Computed values

Formula & Symmetry & Case & Functional & Remark & Result & experiment \\
\hline
SSeW & P-3m1 & - & DFT (LDA) & - & V/N 18 Å³/atom & - \\
Si5Sn & P2/m & - & PET-OMAD-S (machine-learned potential) & - & Hill shear modulus 41.21 GPa; E_Hill 104.7 GPa; Poisson's ratio (Voigt–Reuss–Hill average) 0.270; Vickers hardness predicted by an empirical model 6.222 GPa; longitudinal wave speed c_L in a polycrystal 6.336 km/s; polycrystalline shear wave velocity 3.556 km/s & - \\
K2ZnCl4 & I4/mmm & - & DFT (r2SCAN) & - & wavenumber of the lowest-lying optical phonon at the Brillouin zone centre (negative if imaginary) 64.74 cm⁻¹ & - \\
ordered Sn0.375Ge0.625 & Cm & biaxially strained by +3% in the (001) plane, cell otherwise fixed & rSCAN & - & average DOS within approximately ±0.2 eV of the Fermi level 0.051 states/eV per atom & - \\
MgSbS2Br & C2/m & - & mBEEF & - & formation energy from the elements -1.0 eV atom⁻¹ & - \\
CdGaSbTe & R3m & (0001) biaxial strain, ε = +2.25% & SevenNet-0 (machine-learned potential) & - & V/N 34 Å³/atom & - \\
zinc-blende CaO & - & - & r2SCAN-L & - & V/N 18 Å³/atom & CaO (Fm-3m): volume = 13.94 Å³/atom (298 K, diffraction) \\
Cu2PdZn & P4/mmm & - & hybrid DFT (HSE06) & - & average DOS within approximately ±0.4 eV of the Fermi level 0.202 states/eV per atom; maximum zone-centre phonon frequency ω_max of the modelled cell 231.1 cm⁻¹ & - \\
NiRuY2Zn & Imm2 & (001) biaxial strain, ε = -1% & DFT (r2SCAN) & - & wavenumber of the lowest-lying optical phonon at the Brillouin zone centre (negative if imaginary) 91.30 cm⁻¹ & - \\
ordered In0.5Ga0.5Sb0.25As0.75 & Cm & - & DFT (r2SCAN) & - & maximum zone-centre phonon frequency ω_max of the modelled cell 251.5 cm⁻¹ & - \\
AlGaHf & Pmma & - & PET-MAD-S 1.6 (machine-learned potential) & - & Hill shear modulus 48.15 GPa; E_Hill 125.8 GPa; Poisson's ratio (Voigt–Reuss–Hill average) 0.306; longitudinal wave speed c_L in a polycrystal 4.412 km/s; polycrystalline shear wave velocity 2.330 km/s; elastic-constant Debye temperature T_D 300.6 K & - \\
Ag2CdGeSeTe3 & Cm & - & hybrid DFT (HSE06) & - & theoretical minimum direct band gap 0.559 eV & - \\
Hf4PtZn & P4/mmm & - & DFT (r2SCAN) & - & phonon contribution to the basal-plane electrical resistivity at 300 K 37.54 micro-ohm cm; phonon-limited electrical resistivity ρ_c at 300 K 52.37 micro-ohm cm; electron-phonon coupling parameter 0.493; 300 K electron mean free path 4.052 nm & - \\
GeHf2S4Se2 & Cm & - & HSE06+D3(BJ) & - & wavenumber of the lowest-lying optical phonon at the Brillouin zone centre (negative if imaginary) 55.91 cm⁻¹ & - \\
ordered TaW0.5Mo0.5 & F-43m & - & EAM (force field) & - & longitudinal wave speed c_L in a polycrystal 4.806 km/s; polycrystalline shear wave velocity 2.492 km/s; elastic-constant Debye temperature T_D 324.7 K & - \\
Br2FrKNaORb & Imm2 & - & DFT (r2SCAN) & - & theoretical energy gap 1.7 eV & - \\
Pt2Mo-type VNi2 & Immm & +3% uniaxial strain along [001] & PET-OMAD-S (machine-learned potential) & - & elastic strain energy 8.291 meV per atom; uniaxial stress (tension positive) 7.732 GPa & - \\
In2NiS4 & C2/m & - & r2SCAN+rVV10 & - & bulk modulus B 41 GPa & - \\
MoO4Sr & Cmcm & - & DFT (r2SCAN) & - & elastic-constant Debye temperature T_D 286.1 K & MoO4Sr (scheelite, I41/a): Debye temperature = 252 K (from elastic constants) \\
BaPtTe & P-6m2 & - & DFT-PBEsol & without LO-TO splitting & highest Γ-point phonon frequency 144 cm⁻¹ & - \\
N2SiZn & R-3m & +0.8% uniaxial strain parallel to [0001] & DFT-PBEsol & - & theoretical energy gap 2.2 eV & - \\
AgCuGa & P-6m2 & - & DFT (LDA) & doubtful: it includes the strain energy of another functional's geometry & formation energy from the elements 0.0 eV atom⁻¹ & - \\
ordered Cd0.25Zn0.75Se & Pmm2 & - & PET-OMat-S+D3(BJ) (machine-learned potential) & - & mean phonon thermal conductivity κ_ph at a temperature of 300 K 7.145 W m⁻¹ K⁻¹; lattice thermal conductivity (κ_xx + κ_yy + κ_zz)/3 at 300 K with one isotope per element 7.357 W m⁻¹ K⁻¹ & - \\
CoFe3Ni2 & Pmmm & - & DFT-PBEsol & - & V/N 11 Å³/atom & - \\